First-principles data

potassium oxide (KO) (P63/mmc, hexagonal)
functional: MACE-MPA-0 (machine-learned potential)
volume: 19.1 A^3/atom
experimental value: KO (Cmce): volume = 19.10 Å³/atom (diffraction)